Calculated properties

## Cs<sub>2</sub>AuCuO<sub>2</sub> in C2/m, (010)-oriented surface, 8.7 Å thick
PBEsol results
EA: 1.7 eV

## scheelite-type AgReO<sub>4</sub>, point defect V<sub>Ag</sub><sup>×</sup>, 24-atom cell, chemical potentials of the pure elements
LAK results
remark: doubtful: it includes the strain energy of another functional's geometry
energy of formation: 2.6 eV

## InGa<sub>7</sub>Se<sub>8</sub> in Pm
LDA results
remark: doubtful: it includes the strain energy of another functional's geometry
enthalpy of formation: -0.5 eV atom⁻¹

## InGaSb<sub>2</sub> in P3m1, (11-20)-oriented surface, 9.1 Å thick
TPSS results
E<sub>vac</sub> − E<sub>VBM</sub>: 4.8 eV

## Ga<sub>4</sub>PAs<sub>3</sub> in R3m, (11-20)-oriented surface, 4.0 Å thick
PBEsol results
computed energy band gap: 1.7 eV
experiment: Ga4PAs3 (alloy, F-43m): band gap 1.72 eV (film, photoluminescence)

## Ti<sub>6</sub>CN<sub>5</sub> in P2/m, point defect P<sub>N</sub> (site 3 of 3), 20% P-doped
PBE results
DOS near E<sub>F</sub> (about ±0.4 eV): 0.420 states/eV per atom

## Ba2ZrRuO6 in Fm-3m
revPBE results
DOS near E<sub>F</sub> (about ±0.4 eV): 0.292 states/eV per atom
spin polarization around the Fermi energy: -70.13 %
largest local magnetic moment (spin contribution): 1.355 Bohr magnetons

## B2Te5 in I4/m, neutral Cu interstitial, 28-atom cell, Te-rich
RPBE results
remark: doubtful: it includes the strain energy of another functional's geometry
energy of formation: 0.9 eV

## Hf<sub>2</sub>PbSi in Pmn2<sub>1</sub>, (100)-oriented surface, 5.9 Å thick
PBE results
γ<sub>surf</sub>: 1.2 J/m^2

## InN, (10-10) surface slab, approx. thickness 12 Å, Ga instead of the outermost In
r2SCAN results
E<sub>vac</sub> − E<sub>VBM</sub>: 5.6 eV

## GeSiO4 in C2221
r2SCAN results
cell parameter a: 7.035 Å
lattice constant b: 7.046 Å
c: 6.940 Å
mass per unit volume: 3.180 g/cm3
mean NN distance: 1.641 Å
shortest interatomic distance: 1.622 Å

## HfMoN<sub>2</sub> in P-6m2
MACE-MPA-0 (machine-learned potential) results
remark: doubtful: it relaxed to a cell whose proportions differ from the given one's by over 8%
V/N: 11 Å^3/atom

## InVSe<sub>4</sub> in Pmn2<sub>1</sub>, two-dimensional structure, 2L
LDA results
remark: doubtful
E<sub>vac</sub> − E<sub>F</sub>: 5.7 eV

## LaYNb<sub>2</sub>O<sub>8</sub> in C2, point defect V<sub>O</sub><sup>×</sup> (site 2 of 4), 24-atom cell, chemical potentials of the pure elements
PBEsol results
energy of formation: 5.8 eV

## ZrNbSn<sub>4</sub>S<sub>6</sub>Se<sub>6</sub> in P3m1
rSCAN results
remark: doubtful: it includes the strain energy of another functional's geometry
formation energy referenced to the P3m1 phases of NbSn<sub>2</sub>S<sub>3</sub>Se<sub>3</sub> and ZrSn<sub>2</sub>S<sub>3</sub>Se<sub>3</sub>: 3.493 meV per atom

## Rb<sub>2</sub>Ca<sub>2</sub>AsSb in P4mm, point defect V<sub>Ca</sub><sup>×</sup>, (001)-oriented, in-plane biaxial strain of +1.5%, supercell size 24 atoms
PBEsol results
largest local magnetic moment (spin contribution): 0.165 Bohr magnetons

## Co<sub>4</sub>HfZrSi<sub>4</sub> in C2/m, (010)-oriented surface, 5.5 Å thick
r2SCAN results
γ<sub>surf</sub>: 2.8 J/m^2

## SiGe in Pmma, point defect Ge<sub>Si</sub><sup>×</sup>, in-plane biaxial strain of -1.2%, (100) orientation (pseudocubic {110}), 32-atom simulation cell, Si-rich growth conditions
SevenNet-0 (machine-learned potential) results
energy of formation: 0.0 eV

## Y2Ni8GaAl in Cmmm, neutral Al-on-Y antisite, 36-atom cell
PBEsol results
DOS near E<sub>F</sub> (about ±0.4 eV): 0.691 states/eV per atom

## TiPtS<sub>4</sub> in P-3m1, point defect Ti<sub>S</sub><sup>×</sup> (next to 3 Ti), 24-atom supercell
GFN1-xTB (tight binding) results
remark: doubtful: it relaxed to a cell whose proportions differ from the given one's by over 8%
DOS near E<sub>F</sub> (about ±0.4 eV): 1.005 states/eV per atom

## NaBiS<sub>2</sub> in R-3m, (11-20)-oriented surface, 16.1 Å thick
PBEsol results
mean NN distance: 2.692 Å
slab thickness between the outermost nuclei: 14.02 Å
shortest interatomic distance: 2.583 Å

## In2Ga2AlPAs4 in Cm
vdW-DF results
hole effective mass (harmonic mean over directions): 0.317 m₀

## ScGaAl<sub>2</sub>O<sub>6</sub> in R3
LDA results
compression modulus: 230 GPa

## Mo<sub>3</sub>VS<sub>8</sub> in P-6m2, point defect Br<sub>S</sub> (site 2 of 4), 12.5% Br-doped
PBE+D3(BJ) results
net μ<sub>spin</sub> per cell: 0.000 Bohr magnetons
largest local magnetic moment (spin contribution): 0.000 Bohr magnetons

## C11b NbSi2 in I4/mmm
MACE-MPA-0 (machine-learned potential) results
V/N: 15 Å^3/atom
experiment: NbSi2 (P6222): volume 14.60 Å³/atom (diffraction)

## PdZn in R-3m, point defect V<sub>Zn</sub><sup>×</sup>, Pd-rich case, periodic cell with 32 atoms
PBE results
remark: doubtful: it includes the strain energy of another functional's geometry
energy of formation: 0.4 eV

## Cd<sub>4</sub>HgTe<sub>5</sub> in Imm2
PBE results
remark: doubtful: the gap is so narrow that the bands may be inverted
hole effective mass (harmonic mean over directions): 0.067 m₀

## GaAl<sub>2</sub>N<sub>3</sub>, (010) surface slab, t<sub>film</sub> ≈ 14 Å, surface ∥ parent {110}_cubic
LDA results
EA: 3.4 eV

## SnGeSiN<sub>4</sub> in P2<sub>1</sub>/m
PBEsol results
speed of sound (shear waves, polycrystal): 3.466 km s⁻¹
elastic Debye temperature θ<sub>D</sub>: 493.1 K

## rutile-type RuO<sub>2</sub>
PBE results
DOS near E<sub>F</sub> (about ±0.4 eV): 0.647 states/eV per atom

## MoW<sub>3</sub>Se<sub>6</sub>Te<sub>2</sub>, two-dimensional structure
PBEsol results
remark: doubtful
E<sub>vac</sub> − E<sub>VBM</sub>: 4.9 eV

## RhCo in P-6m2, (11-20)-oriented surface, 5.2 Å thick
PBEsol results
γ<sub>surf</sub>: 2.8 J/m^2